DFT results

When Pt2Si (I4/mmm) (at p = 8 GPa) is calculated with DFT (PBEsol), the mean density of states in a window of roughly ±0.2 eV centred on E_F is 0.248 states/eV per atom, the average Fermi velocity is 10.38 10⁵ m/s, the Drude plasma energy ħω_p averaged over directions is 7.308 eV, the basal-plane Drude plasma energy ħω_p is 6.125 eV, the ħω_p,c is 9.231 eV and the mean ρ_0 × λ over crystal directions is 10.64 10⁻¹⁶ Ω m². We ran DFT (PBEsol) on TiAgAl2 (I-4m2) and found that its mean density of states in a window of roughly ±0.2 eV centred on E_F is 0.761 states/eV per atom, its average Fermi velocity is 3.801 10⁵ m/s, its G_VRH is 53.66 GPa, its Young's modulus (Voigt–Reuss–Hill average) is 139.1 GPa, its elastic stiffness coefficient c11 is 169.9 GPa and its elastic stiffness coefficient c12 is 95.86 GPa. We ran BLYP on CdBa (Pm-3m) and found that its mean density of states in a window of roughly ±0.2 eV centred on E_F is 0.724 states/eV per atom, its average Fermi velocity is 6.273 10⁵ m/s, its Drude plasma energy ħω_p averaged over directions is 4.510 eV and its mean ρ_0 × λ over crystal directions is 16.51 10⁻¹⁶ Ω m². We ran DFT (LDA) on Ni3Nb (I4/mmm) (in the NbGa3 lattice) and found that its mean density of states in a window of roughly ±0.2 eV centred on E_F is 0.622 states/eV per atom, its average Fermi velocity is 3.204 10⁵ m/s and its maximum local spin moment is 0.000 μB. We ran DFT (PBEsol) on C15 Ir2Ca and found that its mean density of states in a window of roughly ±0.2 eV centred on E_F is 0.953 states/eV per atom, its G_VRH is 68.76 GPa, its Young's modulus (Voigt–Reuss–Hill average) is 183.7 GPa, its elastic stiffness coefficient c11 is 255.0 GPa, its elastic stiffness coefficient c12 is 152.1 GPa and its elastic stiffness coefficient c44 is 83.51 GPa. When unstrained Pt (Fm-3m) is measured, the plasma energy is 5.1 eV, the plasma energy is 6.6 eV (300 K, infrared Drude fit) and the plasma energy is 5.15 eV (Drude fit by eye to infrared optical constants). When Pt ((001) in-plane biaxial strain of +1.2%) is calculated with DFT (PBEsol), the mean density of states in a window of roughly ±0.2 eV centred on E_F is 1.779 states/eV per atom, the average Fermi velocity is 4.313 10⁵ m/s, the Drude plasma energy ħω_p averaged over directions is 8.810 eV, the basal-plane Drude plasma energy ħω_p is 8.802 eV, the ħω_p,c is 8.828 eV and the mean ρ_0 × λ over crystal directions is 3.502 10⁻¹⁶ Ω m². When AlRu (Pm-3m) (in the CoAl lattice) is calculated with DFT (PBE), the mean density of states in a window of roughly ±0.2 eV centred on E_F is 0.654 states/eV per atom and the average Fermi velocity is 6.509 10⁵ m/s. We ran DFT (PBE) on MoTaCO (P3m1) and found that its mean density of states in a window of roughly ±0.2 eV centred on E_F is 0.518 states/eV per atom and its average Fermi velocity is 3.810 10⁵ m/s.